| Formula | Space group | Case | observed | Method | Remark | Highest phonon wavenumber at q = 0 (without LO–TO splitting) [1/cm] |
|---|---|---|---|---|---|---|
| anatase-type ZrO2 | I41/amd, No. 141 | - | ZrO2 (monoclinic, P21/c): highest zone-centre phonon 753 cm⁻¹ (powder, Raman spectroscopy) | LDA | without LO-TO splitting | 637 |
| sodium indium fluoride Na3InF6 | Fm-3m, No. 225 | - | - | LDA | without LO-TO splitting | 576 |
| niobium titanium nitride Nb3Ti2N5 | I4/mmm, No. 139 | - | - | PET-OMat-S (machine-learned potential) | without LO-TO splitting | 557 |
| AlIn2N2Sb | P3m1, No. 156 | - | - | PET-MAD-S 1.6 (machine-learned potential) | without LO-TO splitting | 740 |
| YLuCl6 | C2 | +1% uniaxial strain along [100] | - | rev-vdW-DF2 | without LO-TO splitting | 266 |
| In3NTe3 | P-62m, No. 189 | - | - | PBE | without LO-TO splitting | 507 |
| Al2Ga2Se3S | P3m1, No. 156 | - | - | PBE+D3(BJ) | without LO-TO splitting | 468 |
| Co3Ni intermetallic | P2/m, No. 10 | - | - | EAM (force field) | without LO-TO splitting | 369 |